Computed values

formula & symmetry & system & method & remark & result & lab value \\
\hline
CePdSn & Pnma, #62 & - & DFT (r2SCAN) & - & volume 23.8 Å³ per atom & volume = 23.61 Å³/atom (diffraction) \\
CdI$_{3}$Li & R3m, #160 & - & r2SCAN+rVV10 & - & net moment 0.00 μB per atom & - \\
GeLuZn & P6$_{3}$/mmc, #194 & - & DFT (r2SCAN) & - & shear modulus 61 GPa; Young's modulus 149 GPa & - \\
Ba$_{2}$GdO$_{6}$Ta & I4/m, #87 & - & DFT (r2SCAN) & - & density 7.66 g/cm³; energy above competing phases -71 meV/atom; cohesive energy 6.74 eV/atom & - \\
AsNiSm & P6$_{3}$/mmc, #194 & - & DFT-PBE & - & density 8.17 g/cm³; energy above competing phases -20 meV/atom; states at Fermi level 0.46 per eV per atom & - \\
CoLaSb$_{2}$ & P4/nmm, #129 & - & DFT-PBE & - & energy of formation -0.66 eV per atom & - \\
O$_{3}$Pr$_{2}$ & R-3c, #167 & - & hybrid DFT (HSE06) & 4f levels left out & theoretical least direct gap 5.50 eV & - \\
LaS$_{2}$Sb$_{2}$U & P4/nmm, #129 & - & DFT (r2SCAN) & the magnetic order is undecided & net moment 0.47 μB per atom & - \\
InN$_{2}$Y & Pna2$_{1}$, #33 & - & hybrid DFT (HSE06) & - & theoretical least direct gap 2.70 eV & - \\
BGaS$_{4}$Zn & I-4, #82 & - & r2SCANh & - & energy of formation -0.72 eV per atom & - \\
I$_{6}$PtSn & R3, #146 & - & hybrid DFT (HSE06) & - & theoretical band gap 1.03 eV & - \\
As$_{2}$ClMn$_{2}$Rb$_{3}$ & I4mm, #107 & - & r2SCAN+rVV10 & - & density 3.82 g/cm³; cohesive energy 3.13 eV/atom & - \\
AlCuIr$_{2}$Tb$_{2}$ & C2/m, #12 & - & DFT (r2SCAN) & - & energy of formation -0.81 eV per atom & - \\
Gd2MgNi2 & P4/mbm & - & DFT (r2SCAN) & - & density 7.40 g/cm³; states at Fermi level 0.73 per eV per atom & - \\
BeIn$_{2}$Te$_{4}$ & I-42m, #121 & - & DFT-PBE & - & density 4.71 g/cm³; energy above competing phases 93 meV/atom; cohesive energy 2.81 eV/atom & - \\
BaF$_{8}$Sc$_{2}$ & Fm-3m, #225 & - & DFT (r2SCAN) & - & volume 26.9 Å³ per atom & - \\
Br$_{4}$H$_{2}$S & C2, #5 & - & hybrid DFT (HSE06) & - & theoretical least direct gap 3.10 eV & - \\
KTlI2 & Amm2 & - & hybrid DFT (HSE06) & - & theoretical least direct gap 3.26 eV & - \\
AsBeRb & C2/m, #12 & - & r2SCAN+rVV10 & - & volume 27.5 Å³ per atom & - \\
Ag$_{2}$Al$_{3}$Gd$_{3}$Pd & P-62m, #189 & - & DFT (r2SCAN) & - & energy of formation -0.57 eV per atom & - \\
GeNa$_{2}$O$_{3}$ & Cmc2$_{1}$, #36 & - & DFT (r2SCAN) & - & net moment 0.00 μB per atom & - \\
Cl$_{2}$Cu$_{2}$O$_{4}$PdSr$_{2}$ & I4/mmm, #139 & - & r2SCAN+rVV10 & - & largest atomic moment 0.53 μB; magnetisation 0.00 T; lead of parallel spins over the best other order -98 meV per magnetic atom & - \\
CsLiSO4 & P63 & gap: HSE06, wavelength: 589, thickness: 500 & DFT (r2SCAN) & - & theoretical Kane energy of the transition across the least direct gap 0.01 eV & - \\
Cr$_{5}$LiSe$_{8}$ & R3m, #160 & - & DFT (r2SCAN) & - & largest atomic moment 3.33 μB; magnetisation 0.59 T; size of the spin polarisation at Fermi level 100 %; lead of parallel spins over the best other order 28 meV per magnetic atom & - \\
GaKMo$_{2}$O$_{8}$ & P-3m1, #164 & - & DFT (r2SCAN) & - & volume 16.2 Å³ per atom & - \\
ReCoOsIr5 & P4/nmm & - & DFT (r2SCAN) & - & bulk modulus 353 GPa & - \\
O$_{4}$VW & C2/m, #12 & - & r2SCAN+U & - & net moment 0.00 μB per atom & - \\
Be$_{2}$CrF$_{6}$ & P2$_{1}$/c, #14 & - & r2SCAN+U+rVV10 & the magnetic order is undecided & net moment 0.44 μB per atom & - \\
Fe$_{3}$SiY$_{2}$ & P6$_{3}$/mmc, #194 & - & DFT (r2SCAN) & - & energy of formation -0.27 eV per atom & - \\
Fe$_{2}$KNaSe$_{4}$ & I-4, #82 & - & r2SCAN+rVV10 & - & energy of formation -0.77 eV per atom & - \\
Fe3Rh5 & Im-3m & - & DFT (r2SCAN) & - & density 10.32 g/cm³; energy above competing phases 105 meV/atom; cohesive energy 5.22 eV/atom; states at Fermi level 0.91 per eV per atom & - \\
Al(CO$_{3}$)(OH)·H$_{2}$O & Pc, #7 & - & hybrid DFT (HSE06) & - & energy of formation -1.66 eV per atom & - \\